Experiment gives unstrained CuZn2GaS4 (I-42m) a volume of 19.03 Å³/atom (299 K, diffraction). According to GGA-PBEsol, CuZn$_{2}$GaS$_{4}$ in I$\bar{4}$2m, tetragonal (-1% [001] uniaxial strain) has a volume of 18.7 Å³/atom.
At the MACE-MPA-0 (machine-learned potential) level, Sr$_{4}$RhTaO$_{8}$ in C2/m, monoclinic shows a volume of 14.7 Å³/atom.
According to GGA-PBEsol, MgLaAlO4 in I4mm has a volume of 11.8 Å³/atom.
At the PET-OMAD-S (machine-learned potential) level, In$_{2}$Al$_{2}$N$_{3}$As in Cm, monoclinic shows a volume of 15.3 Å³/atom.
At the PBE+U level, Li2CaVF8 in I-4 shows a volume of 11.1 Å³/atom.
At the PET-OMat-S (machine-learned potential) level, Hf$_{2}$CN in C2/m, monoclinic (-1% [100] uniaxial strain) shows a volume of 12.1 Å³/atom.
At the GGA-PBEsol level, Ba$_{2}$TiSnO$_{6}$ in Fm$\bar{3}$m, cubic shows a volume of 13.3 Å³/atom.
As measured, Te (P3121) has a volume of 33.94 Å³/atom (diffraction). At the PET-MAD-S 1.6+D3(BJ) (machine-learned potential) level, Te in P3$_{1}$21, trigonal shows a volume of 34.9 Å³/atom.